Compound & Symmetry & System & lab value & Functional & Remark & Result \\
\hline
CdZn3S4 & P-4m2 & - & Cd0.25Zn0.75S (alloy, P63mc): band gap 3.2 eV (film, optical absorption) & HSE12+SOC & - & calculated energy gap 3.2 eV \\
B2PSb & R3m & - & - & mBJ & - & calculated energy gap 0.8 eV \\
cristobalite-like GeSe2 & I-42d & - & GeSe2 (P21/c): band gap 2.74 eV (at an unstated temperature) & HSE06@PBE & - & calculated energy gap 2.2 eV \\
La6N4SeS & C2/m & - & - & r2SCAN+SOC & doubtful: it includes the strain energy of another functional's geometry & formation energy per atom -1.8 eV per atom \\
CsClF & I4/mmm & - & - & r2SCAN+rVV10 & - & calculated energy gap 3.8 eV \\
Li6YLuBi4 & C2/m & - & - & BLYP & - & calculated energy gap 0.0 eV \\
Sn4S5Se3 & Pm & - & - & r2SCAN+D3(BJ) & - & mean atomic volume 24 Å^3/atom \\
CaHOF & R3m & ε_biax = +1.6% in the (0001) plane & - & r2SCAN+D4 & - & lowest optical phonon frequency at Γ (imaginary shown as negative) 236.5 cm^-1; one-third of the trace of the high-frequency dielectric tensor 2.170; mean long-wavelength refractive index 1.473 \\
RbCa2O6At & R-3 & - & - & PBEsol & - & C33 118.6 GPa; C44 31.05 GPa; VRH Poisson's ratio 0.276; longitudinal wave speed cL in a polycrystal 4.705 km/s; polycrystalline transverse sound velocity 2.616 km/s; ΘD (elastic) 339.7 K \\
Mo3WN2 & Pmm2 & -1% uniaxial strain along [001] & - & r2SCAN+SOC & - & mean atomic volume 12 Å^3/atom \\
NiZnGe & P4/nmm & - & - & PBEsol & - & ρλ figure of merit for basal-plane transport 8.350 10⁻¹⁶ Ω m²; ρλ along the c-axis 9.262 10⁻¹⁶ Ω m²; VRH Poisson's ratio 0.345; longitudinal wave speed cL in a polycrystal 4.737 km/s; polycrystalline transverse sound velocity 2.303 km/s; ΘD (elastic) 320.7 K \\
CoAl & P213 & - & CoAl (Pm-3m): formation enthalpy -110 kJ/mol, or -0.56 eV/atom & TM & doubtful: it includes the strain energy of another functional's geometry & formation energy per atom -0.4 eV per atom \\